Calculated properties

compound, space group, case, theory, remark, result, experiment
monoclinic CdHgSe2 (cadmium mercury selenide), Cm, -, r2SCAN meta-GGA, -, calculated smallest direct gap 0.152 eV, -
cubic ThRhSb (thorium rhodium antimonide), F-43m, -, TASK, -, calculated smallest direct gap 1.349 eV, -
monoclinic Li3Ba2TaN4 (lithium barium tantalum nitride), C2/c, "(001) facet, 19.2 Å thick", HSE06 hybrid DFT, -, calculated smallest direct gap 2.357 eV, -
GeSbTe3, R-3, -, DFT-LDA, doubtful: the gap is so narrow that the bands may be crossed or inverted, calculated smallest direct gap 0.170 eV, -
Mo2S2SeTe, C2/m, "sheet, 3 layers", HSE06+D3, -, calculated smallest direct gap 1.816 eV, -
Fr2PtI6, -, "(111) film, about 13 Å thick (on the ordered crystal's own axes), with Cs for the outermost Fr", HSE06 hybrid DFT, -, calculated smallest direct gap 1.599 eV, -
rhombohedral Ba4SSe3, R-3m, "(11-20) facet, 4.6 Å thick", r²SCAN+D4, -, calculated smallest direct gap 2.992 eV, -
orthorhombic SiTe (silicon monotelluride), Cmc2_1, "freestanding sheet, 3 monolayers", HISS+SOC, -, calculated smallest direct gap 1.365 eV, -
SrWO4 (strontium tungstate), -, "(010) surface slab, film thickness ~12 Å, plane indexed on the ordered lattice", TASK, -, calculated smallest direct gap 4.855 eV, -
orthorhombic CsYHgSe3 (cesium yttrium mercury selenide), Cmcm, "(110) facet, 12.2 Å thick", DFT (PBEsol), -, calculated smallest direct gap 1.980 eV, "bulk CsYHgSe3 (orthorhombic, Cmcm): band gap = 2.54 eV (single crystal, (001) face, measured on (001) crystal face)"
orthorhombic MgCa2PAs, Cmc2_1, "(100) facet, 8.4 Å thick", r²SCAN+rVV10, -, calculated smallest direct gap 0.958 eV, -
RbNbCl6, R-3m, "(11-20) surface, 19.2 Å film", DFT-LDA, -, calculated smallest direct gap 2.071 eV, -
trigonal K2PbSnAs2 (potassium lead tin arsenide), P3m1, "(11-20) facet, 8.4 Å thick", HISS+SOC, -, calculated smallest direct gap 1.218 eV, -
monoclinic PbSbO2I, P2_1/m, -, HSE06 hybrid DFT, -, calculated smallest direct gap 3.231 eV; hole mass (harmonic mean over directions) 1.056 m_e, "PbSbO2I (alloy, I4/mmm): band gap = 2.48 eV (UV/Vis diffuse reflectance)"
orthorhombic Bi3LiO4At2, Amm2, -, DFT (PBEsol), -, calculated smallest direct gap 1.725 eV, -
IrSiTe, P21/c, -, r2SCAN meta-GGA, -, calculated smallest direct gap 1.433 eV, -
TlSe-type thallium indium ditelluride, -, "(101) facet, 5.4 Å thick", HSE06 hybrid DFT, -, calculated smallest direct gap 1.506 eV, -
tetragonal Cs2PdHgCl6 (cesium palladium mercury chloride), I4/mmm, "(100) facet, 11.1 Å thick", HSE06 hybrid DFT, -, calculated smallest direct gap 2.704 eV, -
hexagonal MoSeTe, P6_3mc, "freestanding sheet, 1-layer", evGW0@r²SCAN, -, calculated smallest direct gap 2.169 eV, -
rhombohedral TiNa2TeO6, R-3, -, HSE06 hybrid DFT, -, calculated smallest direct gap 3.817 eV; hole mass (harmonic mean over directions) 2.080 m_e, -
triclinic CaCO3 (calcium carbonate), P-1, "(001) facet, 6.2 Å thick", r2SCAN meta-GGA, -, calculated smallest direct gap 5.346 eV, -
triclinic Sc3AuO6 (scandium gold oxide), P-1, -, HSE06 hybrid DFT, -, calculated smallest direct gap 3.716 eV, -
trigonal Ga2Mg2S2Se3, P-3m1, -, HSE06+D3, -, calculated smallest direct gap 1.670 eV; hole mass (harmonic mean over directions) 0.535 m_e, -
hexagonal Sc2PBi, P6_3/mmc, "(11-20) facet, 3.8 Å thick", HSEsol+SOC, -, calculated smallest direct gap 1.173 eV, -
monoclinic Zr3S3Se2Te, Cm, "freestanding sheet, 2 monolayers", HSE06+D3, -, calculated smallest direct gap 0.738 eV, -
TlAuI6, C2/m, "(010) surface, 11.2 Å film", DFT (PBEsol), -, calculated smallest direct gap 0.926 eV, -
BaSI, C2/m, "(010) surface, 6.4 Å film", HSEsol+SOC, -, calculated smallest direct gap 3.196 eV, -
monoclinic AsS2, C2, "freestanding sheet, 3 monolayers", HISS, -, calculated smallest direct gap 3.614 eV; hole mass (harmonic mean over directions) 0.581 m_e, -
triclinic Ca2CrN3 (calcium chromium nitride), P-1, "(100) facet, 4.7 Å thick", DFT (PBEsol), -, calculated smallest direct gap 0.628 eV, -
orthorhombic Sr3As2 (strontium arsenide), Immm, "(010) facet, 11.9 Å thick", sX-LDA, -, calculated smallest direct gap 0.483 eV, -
tetragonal CsLiCl2 (cesium lithium chloride), P4/nmm, "(001) facet, 9.4 Å thick", DFT (PBEsol), -, calculated smallest direct gap 5.198 eV, -
rhombohedral TaS2H, R3m, -, HSE06+D3, -, calculated smallest direct gap 3.016 eV, -